Simulation summary

## ReTl2Cl4F2 (C2/m)
r2SCAN+rVV10 results
formation energy per atom: -1.5 eV atom⁻¹

## Ga9HfSc2 (P4/mmm)
r2SCAN meta-GGA results
formation energy per atom: -0.5 eV atom⁻¹

## Hf3TiC4 (Cmmm)
r2SCAN meta-GGA results
formation energy per atom: -1.0 eV atom⁻¹

## AlAgNa2As2 (Ibam)
r2SCAN meta-GGA results
formation energy per atom: -0.5 eV atom⁻¹

## Pt3NiGe2 (Ibam)
r2SCAN meta-GGA results
formation energy per atom: -0.3 eV atom⁻¹

## Al2PrSi2 (P-3m1)
r2SCAN meta-GGA results
formation energy per atom: -0.4 eV atom⁻¹

## In2Ba4O (I41/amd)
r2SCAN meta-GGA results
formation energy per atom: -1.2 eV atom⁻¹

## Tl9ThTe6 (I4/m)
r2SCAN+rVV10 results
formation energy per atom: -0.5 eV atom⁻¹

## Pt6PdNi2Ca3 (R-3m)
r2SCAN meta-GGA results
formation energy per atom: -0.7 eV atom⁻¹

## cubic PdS2
r2SCAN meta-GGA results
formation energy per atom: -0.3 eV atom⁻¹
experiment: PdS2 (Pbca): formation enthalpy = -78.21 kJ/mol (298 K, experimental value quoted from the compilation of Kubaschewski et al.)

## Ca7Ba (Fm-3m)
r2SCAN meta-GGA results
formation energy per atom: 0.0 eV atom⁻¹

## CuPdO3 (P-1)
r2SCAN meta-GGA results
formation energy per atom: -0.6 eV atom⁻¹

## RuCe6Br10 (P-1)
r2SCAN+U results
formation energy per atom: -1.9 eV atom⁻¹

## Ga2AgCa3 (Cmmm)
r2SCAN meta-GGA results
formation energy per atom: -0.4 eV atom⁻¹

## TlCrGeCl6 (P312)
r2SCAN+U+rVV10 results
formation energy per atom: -1.1 eV atom⁻¹

## Nb6GdCsCl18 (R3)
r2SCAN+rVV10 results
formation energy per atom: -1.9 eV atom⁻¹

## C18H26N6O10 (P-1)
r2SCAN+rVV10 results
formation energy per atom: -0.4 eV atom⁻¹

## TaYO4 (P21/c)
r2SCAN meta-GGA results
formation energy per atom: -3.5 eV atom⁻¹
experiment: TaYO4 (M' monoclinic, P2/c): formation enthalpy = -2067 kJ/mol, or -3.571 eV/atom (powder, 298 K, oxide melt solution calorimetry with literature oxide enthalpies)

## Ga4Au3MgCa2 (P-4m2)
r2SCAN meta-GGA results
formation energy per atom: -0.6 eV atom⁻¹

## Co7H4P6O24 (P-1)
r2SCAN+U results
formation energy per atom: -2.0 eV atom⁻¹

## SrKAsCl6 (P312)
r2SCAN+rVV10 results
formation energy per atom: -1.8 eV atom⁻¹

## ZrMn2Se4 (P4122)
r2SCAN meta-GGA results
formation energy per atom: -1.2 eV atom⁻¹

## Co5ZrY4 (P4/mmm)
r2SCAN meta-GGA results
formation energy per atom: -0.1 eV atom⁻¹

## Al7Au2Mg3 (R-3m)
r2SCAN meta-GGA results
formation energy per atom: -0.1 eV atom⁻¹

## Al2PtBr4Cl4 (C2/m)
r2SCAN+rVV10 results
formation energy per atom: -1.2 eV atom⁻¹

## VHgSeS (R3m)
r2SCAN+rVV10 results
formation energy per atom: -0.7 eV atom⁻¹

## C12H20Cl2N2O2Pd (P21)
r2SCAN+rVV10 results
formation energy per atom: -0.2 eV atom⁻¹

## CuMgScSe3 (Cmcm)
r2SCAN meta-GGA results
formation energy per atom: -1.2 eV atom⁻¹

## Ba3Ni6V2O24As4 (P1)
r2SCAN+U results
formation energy per atom: -2.0 eV atom⁻¹

## NbNiRhCu (I-4m2)
r2SCAN meta-GGA results
formation energy per atom: -0.3 eV atom⁻¹

## V5RhPt4 (P4/mmm)
r2SCAN meta-GGA results
formation energy per atom: -0.6 eV atom⁻¹

## Zn5ScLa4 (P4/mmm)
r2SCAN meta-GGA results
formation energy per atom: -0.3 eV atom⁻¹